LaFBr₂ (P6₃/mmc, no. 194), +1.5% strain along the [112̄0] axis, no transverse cell relaxation
functional: HSE06+D3
computed band gap: 5.12 eV

BiNbO₄ (C2, no. 5), in the BiVO₄ lattice
functional: DD-r²SCANH
computed Eg (direct): 5.767 eV
median optical transition energy E_med: 9.486 eV
experimental value: unstrained BiNbO4 (P-1): band gap = 3.36 eV (powder, diffuse reflectance)

HgZn₂S₂Te (P3m1, no. 156)
functional: Stillinger-Weber (force field)
volume: 24.1 Å3/atom

Cu₂TlAlSe₄ (I4̄, no. 82)
functional: r²SCAN+SOC
formation enthalpy: -0.51 eV per atom

ZrNi₂P₂ (I4/mmm, no. 139), biaxially strained by -1% in the (100) plane
functional: DFT-PBEsol
volume: 12.5 Å3/atom

ordered Mg₀.₂Zn₀.₈S₀.₆Se₀.₄ (R3m, no. 160)
functional: DFT (r2SCAN)
cell length a: 3.926 Å
c-axis length: 48.20 Å
mass per unit volume: 4.181 g cm⁻³
mean distance to the closest neighbouring atom: 2.380 Å

TaMoSi3C5 (R3m)
functional: LAK
computed band gap: 0.00 eV

SrRu₂GeAs (I4mm, no. 107), biaxially strained by +2% in the (001) plane
functional: DFT-PBEsol
remark: without LO-TO splitting
ω_max(Γ): 269 cm^-1

SrSnTe₂ (R3̄m, no. 166)
functional: DFT-PBEsol
hole effective mass mh* harmonically averaged over directions: 0.310 m₀
shear modulus (VRH average): 22.71 GPa
E_VRH: 57.34 GPa
c11: 67.34 GPa
c12: 18.61 GPa

NaHS (I4/m, no. 87), biaxially strained by -1.2% in the (001) plane
functional: DFT-PBEsol
computed band gap: 2.81 eV

ordered Ti₂Ga₀.₅Al₀.₅N (P6̄m2, no. 187)
functional: PET-MAD-S 1.6 (machine-learned potential)
c44: 136.0 GPa
Poisson's ratio νH in the Hill approximation: 0.170
longitudinal wave velocity of the polycrystalline aggregate: 7.691 km s⁻¹
isotropic aggregate VS: 4.848 km s⁻¹
Debye characteristic temperature from elastic data: 674.8 K

Ta₂AuAl (I4/mmm, no. 139)
functional: hybrid DFT (HSE06)
computed band gap: 0.00 eV

HfWIn₄ (F4̄3m, no. 216)
functional: PET-OMat-S (machine-learned potential)
remark: without LO-TO splitting
ω_max(Γ): 279 cm^-1

W₂N (P6₃/mmc, no. 194), under biaxial strain of +4.5% in the (101̄0) plane, other dimensions fixed
functional: DFT (r2SCAN)
D(E) averaged from about 0.2 eV below to about 0.2 eV above EF: 0.588 states/eV per atom
strain energy: 117.8 meV/atom
half-trace of the in-plane stress tensor (compression negative): 30.89 GPa

SrSn5Te6 (C2/m)
functional: DFT-PBEsol
CBM effective mass: 0.11 m₀

ordered InAs₀.₈P₀.₂ (Imm2, no. 44)
functional: DFT-PBEsol
formation enthalpy: -0.20 eV per atom

ZrTi3Si4 (Cm)
functional: PET-MAD-S 1.6 (machine-learned potential)
shear modulus (VRH average): 87.54 GPa
E_VRH: 216.9 GPa
highest Γ-point phonon frequency of the simulation cell: 460.4 cm^-1
energy relative to the composition-weighted average of ZrSi and TiSi in their Cmcm forms: 34.53 meV/atom
Poisson's ratio νH in the Hill approximation: 0.239
longitudinal wave velocity of the polycrystalline aggregate: 7.433 km s⁻¹

CrO2 (Fm-3m), on the lattice of WO2
functional: r²SCAN+SOC
max. atomic spin moment ms: 2.567 Bohr magnetons
largest magnitude of the atomic orbital moment μL: 0.026 Bohr magnetons

Pb₄CdSTe₄ (R3̄m, no. 166), biaxially strained by -1.6% in the (0001) plane
functional: hybrid DFT (HSE06)
volume: 31.0 Å3/atom

Pb₃Zn₂Se₅ (R3m, no. 160)
functional: DD-RSH-CAM
computed band gap: 1.35 eV

Ag₂CdSiS₄ (I4̄2m, no. 121)
functional: DFT-PBEsol
remark: doubtful
average electronic part of the relative permittivity: 6.997
lattice thermal conductivity at 300 K, averaged over x, y and z: 0.801 W/m·K
phonon thermal conductivity perpendicular to the c-axis at 300 K: 0.829 W/m·K
average lattice thermal conductivity of the isotopically pure crystal at 300 K: 0.803 W/m·K
orientationally averaged refractive index in the long-wavelength limit: 2.645

Ag₄Al₃ (Immm, no. 71)
functional: DFT (r2SCAN)
D(E) averaged from about 0.2 eV below to about 0.2 eV above EF: 0.242 states/eV per atom

Ca3SeC3 (Cmmm), +1% uniaxial strain along [010]
functional: DSH
computed band gap: 1.50 eV

B3N2Sb (P-4m2)
functional: vdW-DF3-opt1
formation enthalpy: -0.16 eV per atom

NaAlSe₂ (R3̄m, no. 166)
functional: MS-B86bl
hole effective mass mh* harmonically averaged over directions: 0.559 m₀

Pb₃GeS₄ (R3̄m, no. 166)
functional: DFT (LDA)
remark: doubtful: the gap is so narrow that the bands may be crossed or inverted
computed Eg (direct): 0.055 eV

ordered AlP₀.₅Sb₀.₅ (P3m1, no. 156)
functional: DFT (LDA)
computed band gap: 0.18 eV

Cd₄Hg₂S₃Se₃ (Cm, no. 8)
functional: DFT-PBEsol
formation enthalpy: -0.46 eV per atom

AlSn₃Cu₂ (Fmm2, no. 42), -2.4% uniaxial strain parallel to [010]
functional: DFT (r2SCAN)
cell length a: 5.409 Å
unit cell dimension b: 9.030 Å
c-axis length: 9.308 Å
mass per unit volume: 7.454 g cm⁻³
mean distance to the closest neighbouring atom: 2.740 Å
smallest first-neighbour distance of tin: 2.759 Å

ScCoNiB₂ (I4̄m2, no. 119)
functional: hybrid DFT (HSE06)
D(E) averaged from about 0.2 eV below to about 0.2 eV above EF: 0.245 states/eV per atom
shear modulus (VRH average): 160.1 GPa
E_VRH: 386.0 GPa
c11: 412.7 GPa
c12: 146.9 GPa
c13: 127.1 GPa

LuTi2Co3 (P4/mmm)
functional: r²SCAN+rVV10
magnetic moment per atom: 0.36 Bohr magnetons per atom

TiWCu (P4/nmm, no. 129), biaxially strained by +1.2% in the (110) plane
functional: DFT-PBEsol
D(E) averaged from about 0.2 eV below to about 0.2 eV above EF: 0.530 states/eV per atom
directionally averaged bare plasma frequency: 4.444 eV
mean ρ0 × λ over crystal directions: 11.52 10⁻¹⁶ Ω m²
strain energy: 4.323 meV/atom
half-trace of the in-plane stress tensor (compression negative): 3.950 GPa